Calculated properties

Formula & Space group & Case & Functional & VBM depth below vacuum [eV] & measured \\
\hline
eulytite (Bi$_4$Si$_3$O$_{12}$) & - & (110) slab & r2SCAN+rVV10 & 6.5 & - \\
Gd3SbO7 & Cmcm & (011) surface & DFT (r2SCAN) & 6.0 & - \\
ScSbS$_3$ (001) & Pnma & - & r2SCAN+rVV10 & 6.1 & - \\
spinel Sn$_3$N$_4$ (211) & Fd$\bar{3}$m & - & DFT (r2SCAN) & 5.3 & Sn3N4 (Fd-3m): ionisation energy = 5.9 eV (film) \\
YTlP$_2$Se$_6$ (001) & P2$_1$ & - & DFT (r2SCAN) & 5.5 & - \\
HP-Bi2O3 & P31c & (10-10) surface & r2SCAN+rVV10 & 5.5 & - \\
MoYN$_3$ (010) & Pna2$_1$ & - & r2SCAN+rVV10 & 5.7 & - \\
Mn$_2$PbCl$_6$ (10$\bar{1}$1) & P$\bar{3}$1m & - & r2SCAN+U+rVV10 & 6.9 & - \\
Cd4BeS5 & I-4 & (210) surface & DFT (r2SCAN) & 6.3 & - \\
NbIBr$_3$ (011) & Immm & - & r2SCAN+rVV10 & 6.4 & - \\
Mn$_2$BaO$_4$ (011) & Pbcn & - & DFT (r2SCAN) & 4.6 & - \\
Mo$_2$O$_{11}$P$_2$ (101) & Pnma & - & r2SCAN+U & 8.4 & - \\